Calculated properties

r2SCAN + SOC run on Ga2GeO4 in Ama2, positive charge carriers (holes) finished: Seebeck coefficient at room temperature and a carrier concentration of 1e+18 cm⁻³ = 706 μV K⁻¹, Seebeck coefficient at room temperature and a carrier concentration of 1e+19 cm⁻³ = 508 μV K⁻¹, Seebeck coefficient at room temperature and a carrier concentration of 1e+20 cm⁻³ = 312 μV K⁻¹, Seebeck coefficient at room temperature and a carrier concentration of 1e+21 cm⁻³ = 131 μV K⁻¹
r2SCAN+rVV10 run on Na(CH4ON2)Cl·H2O in C2 finished: atomic volume = 11 Å^3/atom; vs measured: volume 11.33 Å³/atom (293 K, diffraction)
r2SCAN + SOC run on AgPt2S4 in P2/m, positive charge carriers (holes) (remark: The undoped crystal's own electrons and holes change the coefficient by 10 μV/K or more up to 10¹⁸ per cm³ at 600 K and up to 10¹⁹ at 900 K, and the second set's often at heavier doping and lower temperature too. Those values, of which some even have their sign reversed, hang on the gap, and on giving electrons and holes the same relaxation time. r2SCAN usually makes a gap too narrow. HSE06 gives these bands a gap of 1.12 eV) finished: Seebeck coefficient at 900 K and a carrier concentration of 1e+18 cm⁻³ = -154 μV K⁻¹, Seebeck coefficient at 900 K and a carrier concentration of 1e+19 cm⁻³ = 111 μV K⁻¹, Seebeck coefficient at 900 K and a carrier concentration of 1e+20 cm⁻³ = 246 μV K⁻¹, Seebeck coefficient at 900 K and a carrier concentration of 1e+21 cm⁻³ = 100 μV K⁻¹
HSE06 + SOC run on Ag2SiF6 in C2/m, electrons finished: Seebeck coefficient at 600 K and a carrier concentration of 1e+18 cm⁻³ = -509 μV K⁻¹, Seebeck coefficient at 600 K and a carrier concentration of 1e+19 cm⁻³ = -313 μV K⁻¹, Seebeck coefficient at 600 K and a carrier concentration of 1e+20 cm⁻³ = -135 μV K⁻¹